Computed values

formula & symmetry & system & observed & functional & remark & result \\
\hline
CoPdNi4Si12 & Cmmm & - & - & PET-OMat-S (machine-learned potential) & - & Hill shear modulus 41.31 GPa; Young's modulus (Voigt–Reuss–Hill average) 113.5 GPa; frequency of the highest optical mode at Γ in the computed cell 400.2 cm-1; formation energy referenced to the I4/mmm phases of CoNi2Si6 and PdNi2Si6 2.406 meV per atom; Poisson's ratio from the Hill-averaged bulk and shear moduli 0.374; isotropic aggregate VP 6.411 km/s \\
AgPd2AuSn2 & P-3m1 & (10-10) surface, 8.0 Å film & - & r2SCAN meta-GGA & doubtful: it includes the strain energy of another functional's geometry & surface energy σ 0.58 J m-2 \\
WC-type WN (11-20) surface & - & 5.7 Å film & WN (phase not stated): work function = 5 eV (capacitor top electrode material) & DFT (PBE) & - & WF 4.42 eV \\
Pd3Ir2 & Immm, orthorhombic & - & - & DFT (PBE) & doubtful: it includes the strain energy of another functional's geometry & formation energy from the elements 0.20 eV per atom \\
WNbSSe3 & Pmm2, orthorhombic & Ta-on-Nb substitution (next to 4 S and 2 Se), 1 in 4 & - & r2SCAN+rVV10 & doubtful: the cells may differ in a second way, such as a distortion that only some of them made, so their differences needn't come from the stated change & DOS near EF (about ±0.4 eV) 0.359 states/eV per atom \\
cubic SrHfO3 & Pm-3m & neutral Sr vacancy, 40-atom cell, from the pure elements & - & DFT-LDA & doubtful: it includes the strain energy of another functional's geometry & E_f 8.91 eV \\
HgCd4S5 & Cm, monoclinic & - & - & DFT (PBEsol) & - & theoretical widest DOS gap near the Fermi level EF 0.371 eV; theoretical HOMO-LUMO gap 0.371 eV \\
Ti2CO6 & C222, orthorhombic & - & - & DFT (PBE) & doubtful & me* 1.58 mₑ \\
MoWN2 & P63/mmc, hexagonal & - & - & LAK & doubtful: it includes the strain energy of another functional's geometry & formation energy from the elements -0.35 eV per atom \\
PbSiAs2 & R3m, rhombohedral & two-dimensional (2D) nanosheet, 2 layers & - & SevenNet-0+D3(BJ) (machine-learned potential) & - & cleavage energy Ecl 0.37 J m-2 \\
In2SeS & P3m1 & sheet, 4 layers & - & HSE06@PBE & - & theoretical direct gap Eg,dir 1.441 eV \\
delta-CuTi & P4/mmm, tetragonal & - & a = 3.14, c = 2.856 Å (diffraction) & r2SCAN meta-GGA & - & cell length a 2.731 Å; lattice constant c 3.760 Å \\
Ge2Si3 & P-1, triclinic & Sb-on-Ge substitution (next to 2 Ge and 2 Si), 1 in 16 & - & r2SCAN meta-GGA & - & substitution energy 1.02 eV \\
AgSr2O4 (0 0 1) surface & I4/mmm, tetragonal & 12.5 Å film & - & DFT (PBE) & doubtful & DOS near EF (about ±0.2 eV) 0.184 states/eV per atom \\
MoO3-II & P21/m & H substituting for O (site 2 of 3), 1 in 24 & - & rVV10 & - & substitution energy 3.48 eV \\
YF3 (0 1 0) surface & Pnma, orthorhombic & 6.9 Å film & - & SCAN & - & E_vac − E_CBM 1.82 eV \\
ilmenite TiMgO3 & - & - & density = 3.91 g/cm³ (hexagonal), a = 5.055, c = 13.899 Å (diffraction) & DFT (PBE) & - & calculated density 3.803 g/cm^3; mean NN distance 1.911 Å; cell length a 5.092 Å; lattice constant c 14.02 Å; average distance from Mg to its 6 nearest neighbors 2.121 Å \\
Al2RuCo (1 1 0) surface & P4/mmm, tetragonal & 10.3 Å film & - & RPBE & doubtful: it includes the strain energy of another functional's geometry & surface energy σ 1.99 J m-2 \\
SnSi11 & P3m1 & - & - & r2SCAN meta-GGA & - & cell length a 3.913 Å; lattice constant c 19.19 Å \\
Al5InP6 & P3m1, trigonal & neutral missing P atom (site 2 of 6), 48-atom cell & - & HSE06 hybrid DFT & - & theoretical widest DOS gap near the Fermi level EF 0.593 eV; theoretical HOMO-LUMO gap 0.000 eV \\
AlInSb2 & R3m, rhombohedral & - & - & PBE0@PBE & - & theoretical electronic band gap 1.38 eV \\
Cd7ZnTe8 & P3m1, trigonal & - & - & MACE-MPA-0 (machine-learned potential) & - & formation energy from the elements -0.49 eV per atom \\
KInTe2 & I4/mcm & (101) surface, 5.5 Å film & - & DFT (PBE) & - & theoretical direct gap Eg,dir 2.003 eV \\
CuAu-ordered AlGaN2 & P-4m2, tetragonal & neutral missing N atom, 32-atom cell & - & AM05 & - & total spin magnetic moment of the cell 0.926 μ_B; largest single-site spin moment (m_max) 0.080 μ_B \\